Task: estimate the PBEsol result for zinc-blende HgTe.
Answer: average volume per atom 34.6 Å³ per atom
In experiments on it, the volume is 33.85 Å³/atom (diffraction).

Q: What does r2SCAN give for tetragonal ZnMg3S2Se2 in #139 (ε = +2.25% along [100], all other strain components zero)?
A: The harmonic mean of the directional hole effective masses is 0.453 m_0.

Task: estimate the PBE result for tetragonal GeBiGaTe4 in #119 (using the GeBiSbTe4 cell parameters).
Answer: average distance from each atom to its closest neighbor 3.047 Å and average of the 6 shortest interatomic distances from the Ga site 3.058 Å

Q: What does LDA give for monoclinic Al3Ga3N2P4 in #8 ((010)-plane biaxial strain: +0.8%)?
A: The a-axis length is 13.44 Å, the unit-cell parameter b is 3.583 Å, the c is 8.687 Å, the density is 3.655 g/cm^3, the average distance from each atom to its closest neighbor is 2.101 Å and the shortest P–neighbor distance in the first coordination shell is 2.252 Å.